Simulation summary

Crystal  Space group  System  measured  Functional  Remark  Computed bandgap [eV]
TaWIrPt5  Amm2  -  -  DFT-r2SCAN  -  0.00
CuFeBi  P4/nmm  -  -  DFT-HSE06  -  0.00
cubic antiperovskite Ca3GeO  Pm-3m  -  Ca3GeO (Imma): band gap 0.8 eV (powder, diffuse reflectance)  DFT-HSE06  -  0.48
AlGa3S4I4  Cm  -  -  DFT-r2SCAN  -  1.57
TaWCo6  Pmm2  +2% equibiaxial strain in (001)  -  DFT-PBEsol  -  0.00
Ag3VO4  P-43m  cell parameters taken from Ag3PO4  -  DFT-HSE06  -  1.57
MoTe2  P6_3mc  -  MoTe2 (2H): band gap 1.0 eV (indirect)  DFT-HSE06  -  0.00
Pt5SSe4Te5  P3m1  +1% equibiaxial strain in (0001)  -  HSE12  -  0.00
C3S8  P-1  -  -  r2SCAN+D3(BJ)  -  1.57
PtN2  Pa-3  +0.8% equibiaxial strain in (001)  -  DFT-HSE06  -  2.51
MnH2  I4/mmm  under an applied pressure of 5 GPa  -  DFT-HSE06  not the ground state  0.00
WSn2PtTe8  P3m1  -  -  DFT-HSE06  -  0.00
CoPd3  Cmmm  -  -  DFT (LDA)  -  0.00
Pd4Ag2MgZn  P4/mmm  -  -  DFT-HSE06  -  0.00
Na6AsPS8  Pm  +2% [001] uniaxial strain  -  PBE0  -  4.14
Mo  Im-3m  -0.75% equibiaxial strain in (111)  unstrained Mo (Im-3m): band gap 0 eV (a metal, no gap)  DFT-PBEsol  -  0.00
Mn3Al2Sn  Cmmm  -  -  DFT-r2SCAN  -  0.00
Zr2WAl  P4/mmm  -  -  optPBE-vdW  -  0.00
Ni7Ge  P-6m2  +3.6% equibiaxial strain in (0001)  -  DFT-HSE06  doubtful: the cell isn't fully relaxed  0.00
Ti2SiGeO8  Pmma  -  -  DFT-HSE06  -  2.84
MnFeAu4Pd3  P-1  P-1 order with 67% unlike pairs  -  DFT-HSE06  -  0.00
VSe  P6_3/mmc  -1% equibiaxial strain in (0001)  -  TASK  not the ground state  0.00
TaTi2Se4Te2  P3m1  -  -  SCAN+rVV10  -  0.00
Si2PN3  P21  on the lattice of Ge2PN3  -  revTPSS  -  1.70